Simulation summary

MnFeF5(001) surface in C2/c by r²SCAN+U -> surface energy per unit area 0.49 J/m^2
LaCu5Si in P21/m by DFT (r2SCAN) -> density 7.33 g/cm^3, energy relative to competing phases 24 meV atom⁻¹, crystal binding energy relative to isolated atoms 4.28 eV atom⁻¹, Fermi-level density of states 0.37 per eV per atom
GeV2Se5 in Pm by r²SCAN+rVV10 (remark: the magnetic order is undecided) -> max. atomic moment 1.30 Bohr magnetons, saturation magnetic polarisation Js 0.14 T, spin polarization ratio at the Fermi energy (absolute value) 54 %, E(lowest non-FM order) − E(FM) 0.0 meV per magnetic atom
Ti3C in Pbcn by DFT (r2SCAN) -> enthalpy of formation -0.47 eV atom⁻¹
La2HfO5 in P21/c by a learned potential, on a structure that the potential relaxed and DFT didn't -> equilibrium volume V0 from ML force field relaxation only (no DFT relaxation) 13.91 Å3/atom, energy of formation ΔEf from a machine-learned interatomic potential at the geometry optimized with that potential rather than DFT -3.864 eV atom⁻¹, energy relative to competing phases from a machine-learning potential, on a geometry optimized with the potential but not with DFT 18 meV atom⁻¹
HoRuB2(210) surface in Pnma by DFT (r2SCAN) -> vacuum work function 3.99 eV
CaPd5C3 in P4/mmm by DFT (r2SCAN) -> enthalpy of formation 0.10 eV atom⁻¹
silicon nitride in Pnma by hybrid DFT (HSE06) -> computed lowest direct bandgap 5.46 eV; vs measured: Si3N4 (cubic spinel, Fd-3m): band gap 4.8 eV (powder, soft X-ray absorption and emission spectroscopy)
TiMo3B8 in P-6m2 by DFT (r2SCAN) -> bulk elastic modulus 293 GPa
bismuth iridate in Fd-3m by DFT (r2SCAN) -> density 11.01 g/cm^3, energy relative to competing phases -9 meV atom⁻¹, crystal binding energy relative to isolated atoms 4.63 eV atom⁻¹, Fermi-level density of states 0.37 per eV per atom
Co3Ir4Sb in P4/mmm by DFT (r2SCAN) -> max. atomic moment 2.27 Bohr magnetons, saturation magnetic polarisation Js 0.36 T, spin polarization ratio at the Fermi energy (absolute value) 24 %, E(lowest non-FM order) − E(FM) -65 meV per magnetic atom
MnIr8 in I4/mmm by DFT (r2SCAN) -> density 20.87 g/cm^3, energy relative to competing phases 26 meV atom⁻¹, crystal binding energy relative to isolated atoms 6.79 eV atom⁻¹, Fermi-level density of states 0.71 per eV per atom
ScZrMn3Co in Cm by DFT (r2SCAN) -> bulk elastic modulus 91 GPa
lithium indium diselenide in P-4m2 by DFT (r2SCAN) -> density 4.45 g/cm^3, crystal binding energy relative to isolated atoms 3.30 eV atom⁻¹; vs measured: LiInSe2 (orthorhombic, Pna21): density 4.47 g/cm³
Bi2Fe3O7 in P21 by r²SCAN+rVV10 -> max. atomic moment 3.54 Bohr magnetons, saturation magnetic polarisation Js 0.00 T, E(lowest non-FM order) − E(FM) -185 meV per magnetic atom
LiBa3Ni2N3 in Cccm by DFT (r2SCAN) -> modulus of rigidity (G) 29 GPa, Young modulus 75 GPa